Computed values

Mg2HgZnTe4 [Pm] was studied in HSE06 hybrid DFT, where its mean atomic volume equals 32.9 A^3/atom. Zr2Nb3CrN6 [P3m1] (spins alternating (0001) planes) was studied in DFT (PBEsol), where its mean atomic volume equals 10.5 A^3/atom. In4PbGe3Te4 [Pm] (+1.5% biaxial strain in the (001) plane) was studied in r2SCAN+rVV10, where its mean atomic volume equals 33.4 A^3/atom. Bi3Se3O2 [I4/mmm] (at 4 GPa) was studied in SevenNet-0+D3(BJ) (machine-learned potential), where its mean atomic volume equals 21.3 A^3/atom. Within r2SCAN meta-GGA, MnRh2Al4 [P4/mmm] is found to have a mean atomic volume of 14.8 A^3/atom. Nb3B4 [Immm] was studied in rMS-RPBEl, where its mean atomic volume equals 10.5 A^3/atom. Experiment gives Nb3B4 (Immm) a volume of 10.97 Å³/atom (diffraction). Within DFT-LDA, ScOs2 [Fd-3m] is found to have a mean atomic volume of 16.0 A^3/atom. Within r2SCAN meta-GGA, Zn3Al2O6 [R3m] is found to have a mean atomic volume of 10.4 A^3/atom. Within r2SCAN meta-GGA, Zr8Co2N [C2/m] (-2.4% uniaxial strain along [010]) is found to have a mean atomic volume of 18.7 A^3/atom. Within HSE06 hybrid DFT, MgCdS2 [P-4m2] is found to have a mean atomic volume of 24.0 A^3/atom. Mg4RhCu2Ag [R-3m] was studied in SevenNet-0 (machine-learned potential), where its mean atomic volume equals 16.1 A^3/atom. NiGeO3 [R-3] was studied in DFT (PBEsol), where its mean atomic volume equals 9.6 A^3/atom. In4Te3 (tetraindium tritelluride) [Pnnm] (-1.5% biaxial strain in the (100) plane) was studied in DFT (PBEsol), where its mean atomic volume equals 30.5 A^3/atom. In the lab, unstrained In4Te3 (Pnnm) shows a volume of 31.62 Å³/atom (diffraction). Within DFT (PBEsol), Sr3Rh7Cu2 [R-3m] (at 10 GPa) is found to have a mean atomic volume of 16.3 A^3/atom. Within DFT (PBEsol), Nb2FeIr [P4/mmm] is found to have a mean atomic volume of 14.8 A^3/atom. Pb4SnSe3Te2 [I4mm] (-2% biaxial strain in the (001) plane) was studied in HSE06 hybrid DFT, where its mean atomic volume equals 30.4 A^3/atom. Within PET-OMAD-S (machine-learned potential), ZnSbAs [P3m1] (-1.5% biaxial strain in the (0001) plane) is found to have a mean atomic volume of 20.8 A^3/atom. TiRu6Si5 [Cmmm] was studied in HSE06 hybrid DFT, where its mean atomic volume equals 12.5 A^3/atom. Within HSE06+D3, Xe (xenon) [Im-3m] (at 1.5 GPa) is found to have a mean atomic volume of 52.1 A^3/atom. Within r2SCAN+D3(BJ), C8H8OS2 [P-1] (+1.5% biaxial strain in the (001) plane) is found to have a mean atomic volume of 10.5 A^3/atom. In the lab, unstrained C8H8OS2 (P-1) shows a volume of 10.56 Å³/atom (123 K, diffraction). InGa7Te3Se5 [P3m1] was studied in r2SCAN+D3(BJ), where its mean atomic volume equals 27.2 A^3/atom. Sc4HfTaCo6 [I4/mmm] was studied in r2SCAN meta-GGA, where its mean atomic volume equals 15.4 A^3/atom. TaCr2B4 [Immm] was studied in r2SCAN meta-GGA, where its mean atomic volume equals 8.7 A^3/atom. Within SevenNet-0 (machine-learned potential), Sc2InSbO6 [R3] is found to have a mean atomic volume of 13.1 A^3/atom. Within SevenNet-0 (machine-learned potential), FeCo2Ga3 [P4/mmm] is found to have a mean atomic volume of 12.2 A^3/atom. Within PET-OMat-S (machine-learned potential), Cu2ZnSnSe4 (copper zinc tin selenide) [I-42m] is found to have a mean atomic volume of 23.9 A^3/atom. Experimentally, Cu2ZnSnSe4 (I-42m) has a volume of 22.93 Å³/atom (diffraction). CrBi4Te7 [C2/m] (+0.8% biaxial strain in the (010) plane) was studied in r2SCAN meta-GGA, where its mean atomic volume equals 34.6 A^3/atom. Within PET-MAD-S 1.6 (machine-learned potential), Pb4CdS2Te3 [Cm] (at 4 GPa) is found to have a mean atomic volume of 27.9 A^3/atom. chalcopyrite copper gallium ditelluride (+3% uniaxial strain along [100]) was studied in HSE06 hybrid DFT, where its mean atomic volume equals 27.9 A^3/atom. Sr2Ni2As2N [C2/m] was studied in SevenNet-l3i5 (machine-learned potential), where its mean atomic volume equals 19.9 A^3/atom. NbP2 [C2/m] (+3% biaxial strain in the (001) plane) was studied in HSE03, where its mean atomic volume equals 16.4 A^3/atom. NbMo2CrN4 [P3m1] (P3m1 order with 14% unlike pairs) was studied in BEEF-vdW, where its mean atomic volume equals 9.9 A^3/atom.